DFT results

cadmium monouranate (space group #166) by r²SCAN+U → average volume per atom 12.6 A^3/atom; vs expt.: CdUO4 (Cmmm): volume = 14.09 Å³/atom (diffraction)
CuAlP4 (space group #76) by r2SCAN → average volume per atom 18.9 A^3/atom
Zr3Te (space group #82) by r2SCAN → average volume per atom 23.0 A^3/atom
K2HgSn (space group #63) by r²SCAN+rVV10 → average volume per atom 36.5 A^3/atom
ThNiAl (space group #189) by PBEsol → average volume per atom 18.8 A^3/atom
Sr2Pr5Pt7 (space group #63) by r²SCAN+rVV10 → average volume per atom 24.6 A^3/atom
Pd2PtTl3 (space group #65) by r2SCAN → average volume per atom 21.7 A^3/atom
Li2TlYO4 (space group I-4m2) by r2SCAN → average volume per atom 12.0 A^3/atom
CsBrF2 (space group #140) by r²SCAN+rVV10 → average volume per atom 23.8 A^3/atom
CaNi2Si (space group #194) by r2SCAN → average volume per atom 16.7 A^3/atom; vs expt.: volume = 17.16 Å³/atom (diffraction)
LaAuSb (space group #187) by r2SCAN → average volume per atom 27.4 A^3/atom; vs expt.: LaAuSb (P63/mmc): volume = 26.13 Å³/atom (295 K, diffraction)
Pt4SiH2 (space group #65) by PBEsol → average volume per atom 11.6 A^3/atom
LuPd2CdSb2 (space group #160) by r2SCAN → average volume per atom 22.5 A^3/atom
tetragonal AgI (space group P4/nmm) by r²SCAN+D4 → average volume per atom 31.8 A^3/atom; vs expt.: AgI (P6mm): volume = 34.45 Å³/atom (diffraction)
tetragonal PbTiO3 (space group P4mm) by HSE06 → average volume per atom 13.6 A^3/atom; vs expt.: volume = 12.63 Å³/atom (diffraction)
SbSeCl (space group #62) by r²SCAN+rVV10 → average volume per atom 27.4 A^3/atom
Hg4Zn2N (space group #164) by r2SCAN → average volume per atom 19.0 A^3/atom
Sc2InC (space group P63/mmc) by r2SCAN → average volume per atom 18.6 A^3/atom
Ba3CTe (space group #127) by r²SCAN+rVV10 → average volume per atom 35.1 A^3/atom
CaHfRh2 (space group #225) by r2SCAN → average volume per atom 17.9 A^3/atom
CaHo3Ni4B16 (space group #119) by PBEsol → average volume per atom 9.8 A^3/atom
potassium metaantimonate (space group #148) by r2SCAN → average volume per atom 15.4 A^3/atom; vs expt.: volume = 15.11 Å³/atom (diffraction)
Ca5Sb6P2 (space group #12) by r2SCAN → average volume per atom 30.2 A^3/atom
LuZrGe (space group P4/nmm) by r2SCAN → average volume per atom 22.1 A^3/atom
Li3Tl7 (space group P63mc) by r2SCAN → average volume per atom 25.1 A^3/atom
KZn(SO4)F (space group #173) by r2SCAN → average volume per atom 15.2 A^3/atom
YbRh2B2C (space group #139) by r2SCAN → average volume per atom 12.2 A^3/atom
LaYON (space group R3m) by r²SCAN+rVV10 → average volume per atom 15.7 A^3/atom
Cs2RhTlH6 (space group Fm-3m) by HSE06 → average volume per atom 17.1 A^3/atom
Nb7Bi (space group Im-3m) by r2SCAN → average volume per atom 18.7 A^3/atom
scandium(III) fluoride (space group #191) by r2SCAN → average volume per atom 17.9 A^3/atom; vs expt.: volume = 17.69 Å³/atom (305 K, diffraction)
LiMg4In (space group #65) by r2SCAN → average volume per atom 21.5 A^3/atom